Computed values

Calculations on CsCl-type PdCu (-2% uniaxial strain along [110]) with LDA yield an average Fermi velocity of 3.686 10⁵ m/s, a strain energy of 2.146 meV atom⁻¹ and an applied uniaxial stress (σ > 0 for tension) of -2.302 GPa.
Calculations on delafossite copper aluminum oxide (space group R$\bar{3}$m, #166) with SevenNet-l3i5 (machine-learned potential) yield a heat of formation of -2.1 eV/atom.
With GFN1-xTB (tight binding), we obtain for zinc-blende beryllium telluride (+0.75% biaxial strain in the (001) plane) a cell volume per atom of 22 Å3/atom.
Calculations on ordered Hf$_{0.25}$Zr$_{0.75}$N (space group P$\bar{6}$m2, #187) with PET-MAD-S 1.6 (machine-learned potential) yield a polycrystalline shear modulus in the Voigt-Reuss-Hill approximation of 169.6 GPa, a polycrystalline Young's modulus (Hill) of 410.2 GPa, a C$_{11}$ of 473.4 GPa, a C$_{12}$ of 102.7 GPa, a C$_{13}$ of 111.0 GPa and a C$_{33}$ of 523.2 GPa.
With PBEsol, we obtain for magnesium germanium nitride (MgGeN$_{2}$) (space group R3m, #160) (remark: doubtful: the gap is so narrow that the bands may be inverted) a reciprocal of the direction-averaged inverse hole effective mass of 0.331 m_e.
In experiments on unstrained Rb2S (Fm-3m), the volume is 37.31 Å³/atom (diffraction). With r2SCAN, we obtain for cubic rubidium sulfide (+0.75% uniaxial strain along [001]) a cell volume per atom of 39 Å3/atom.
In experiments on BP (zinc blende, F-43m) at ambient pressure, the highest zone-centre phonon is 794 cm⁻¹ (300 K, Raman scattering). With PBEsol, we obtain for wurtzite BP (space group P63mc) (at 6 GPa) (remark: without LO-TO splitting) a top zone-centre optical mode of 834 cm⁻¹.
Calculations on half-Heusler ScNiSb (at 7.5 GPa) with PET-OMat-S (machine-learned potential) yield a cell volume per atom of 18 Å3/atom.
With PBEsol, we obtain for calcite CaCO3 (space group R-3c) (at 20 GPa) a calculated bandgap of 5.0 eV.
Experiment gives LiF (Fm-3m) at ambient pressure a highest zone-centre phonon of 305.2 cm⁻¹. Calculations on lithium fluoride (LiF) (space group Fm$\bar{3}$m, #225) (at 5 GPa) with PET-OMAD-S (machine-learned potential) (remark: without LO-TO splitting) yield a top zone-centre optical mode of 313 cm⁻¹.
With PBEsol, we obtain for Al1 B1 P1 Sb1 (space group P3m1, #156) a heat of formation of -0.1 eV/atom.
As measured, BN (hexagonal (layered), P63/mmc) has a smallest direct gap of 6.42 eV (film, 300 K, photocurrent excitation spectroscopy). With PBE0, we obtain for zinc-blende boron nitride a calculated E$_{g}$ (direct) of 11.31 eV.
With PBEsol, we obtain for niccolite (nickel arsenide) (at 5 GPa) a bulk resistivity × MFP, c direction of 7.678 10⁻¹⁶ Ω m².
Calculations on Al2 Ru1 Ta1 (space group I$\bar{4}$m2, #119) with WC yield a near-Fermi-level density of states (DOS, window half-width ≈ 0.2 eV) of 0.456 states/eV per atom and an average Fermi velocity of 4.336 10⁵ m/s.
When unstrained IrO2 (P42/mnm) is measured, the volume is 10.68 Å³/atom (diffraction). With SevenNet-l3i5 (machine-learned potential), we obtain for iridium oxide (IrO$_{2}$) (space group P4$_{2}$/mnm, #136) (+0.8% biaxial strain in the (001) plane) a cell volume per atom of 11 Å3/atom.
When unstrained HfN (Fm-3m) is measured, the resistivity is 33 μΩ cm (295 K, handbook value). When unstrained HfN (fcc, Fm-3m) is measured, the resistivity is 33 μΩ cm. Calculations on rock-salt hafnium nitride (space group Fm$\bar{3}$m, #225) (+1% biaxial strain in the (001) plane) with PBEsol yield a lowest zone-centre optic mode frequency (negative when imaginary) of 473.9 cm⁻¹, an e-ph resistivity at 300 K (I ∥ ab) of 12.66 μΩ cm, a ρ$_{c}$ (phonon-limited, 300 K) of 11.01 μΩ cm, an EPC constant λ of 0.755 and an electron mean free path (EMFP) at 300 K of 5.629 nm.
With r2SCAN, we obtain for rock-salt LaSb (space group Fm-3m) a near-Fermi-level density of states (DOS, window half-width ≈ 0.2 eV) of 0.071 states/eV per atom.
Calculations on Ba3SrN2Br2 (space group Pm) with PBEsol yield a polycrystalline shear modulus in the Voigt-Reuss-Hill approximation of 20.76 GPa, a polycrystalline Young's modulus (Hill) of 53.89 GPa, a highest Gamma-point phonon wavenumber of the calculated cell of 368.2 cm⁻¹, an alloy formation enthalpy from the R$\bar{3}$m parent compounds Sr$_{2}$NBr and Ba$_{2}$NBr of 8.586 meV atom⁻¹, a Poisson's ratio from the Hill-averaged bulk and shear moduli of 0.298 and a longitudinal sound speed in the polycrystalline material of 3.703 km s⁻¹.
Calculations on niobium carbide (NbC) (space group P$\bar{6}$m2, #187) (on the lattice of NbN) with PBE+rVV10L yield a near-Fermi-level density of states (DOS, window half-width ≈ 0.2 eV) of 0.733 states/eV per atom, an average Fermi velocity of 4.049 10⁵ m/s, a directionally averaged bare plasma frequency of 5.770 eV, a Drude plasma frequency for light polarized in the basal plane of 5.791 eV, a free-carrier plasma energy in the c direction of 5.728 eV and a directionally averaged resistivity–mean free path product of 6.790 10⁻¹⁶ Ω m².
With PBEsol, we obtain for C1 Cd1 Ti3 (space group Pm$\bar{3}$m, #221) (remark: without LO-TO splitting) a top zone-centre optical mode of 674 cm⁻¹.
Calculations on C2 Hf2 N1 Ti1 (space group P3m1, #156) with r2SCAN yield a product of resistivity and electron mean free path in the ab plane of 12.77 10⁻¹⁶ Ω m², a bulk resistivity × MFP, c direction of 22.22 10⁻¹⁶ Ω m², a Poisson's ratio from the Hill-averaged bulk and shear moduli of 0.194, a longitudinal sound speed in the polycrystalline material of 6.961 km s⁻¹, a transverse elastic wave velocity in the polycrystal of 4.289 km s⁻¹ and a Debye temperature Θ$_{D}$ from the average sound velocity of 624.2 K.
With PBE, we obtain for Ga3 Rh1 (space group Pm$\bar{3}$m, #221) (on the lattice of RhAl3) a near-Fermi-level density of states (DOS, window half-width ≈ 0.2 eV) of 0.542 states/eV per atom.
Calculations on CaBe2P2 (space group P-3m1) with GW (G0W0 from PBE) yield a calculated bandgap of 1.6 eV.
Calculations on Cs2ICl (space group P4/mmm) with LAK (remark: doubtful: it includes the strain energy of another functional's geometry) yield an alloy formation enthalpy from the Pm$\bar{3}$m parent compounds CsCl and CsI of 56.67 meV atom⁻¹.
With PBEsol, we obtain for ordered Ge$_{0.5}$Si$_{0.5}$C (space group P$\bar{4}$m2, #115) a Debye temperature Θ$_{D}$ from the average sound velocity of 880.1 K.
Calculations on rhombohedral germanium telluride (+2.4% biaxial strain in the (0001) plane) with PET-OMAD-S (machine-learned potential) yield a strain energy of 6.602 meV atom⁻¹ and a mean in-plane normal stress in the tension-positive convention of 1.649 GPa.
Calculations on alpha-quartz silica (space group P3$_{1}$21, #152) (+1.5% biaxial strain in the (0001) plane) with PET-MAD-S 1.6 (machine-learned potential) yield a strain energy of 1.572 meV atom⁻¹ and a mean in-plane normal stress in the tension-positive convention of 1.315 GPa.
Calculations on C3 Si2 Ti1 (space group P3m1, #156) (-0.75% biaxial strain in the (0001) plane) with LDA yield a strain energy of 1.889 meV atom⁻¹ and a mean in-plane normal stress in the tension-positive convention of -3.773 GPa.
Calculations on Al2 Cu1 Rh1 (space group Fm$\bar{3}$m, #225) with LDA yield a lowest zone-centre optic mode frequency (negative when imaginary) of 137.4 cm⁻¹.
In experiments on YS (Fm-3m), the bulk modulus is 93 GPa (powder, high-pressure energy-dispersive XRD). With r2SCAN, we obtain for NaCl-type yttrium monosulfide a K$_{0}$ of 100 GPa.
As measured, Pb2MgWO6 (Pnma) has a volume of 12.88 Å³/atom (diffraction). With LDA, we obtain for cubic double perovskite lead magnesium tungstate a cell volume per atom of 12 Å3/atom.
In the lab, TaAl3 (I4/mmm) shows a volume of 15.75 Å³/atom (293 K, diffraction). Calculations on tantalum trialuminide (TaAl$_{3}$) (space group P4/mmm, #123) with PBEsol yield a cell volume per atom of 16 Å3/atom.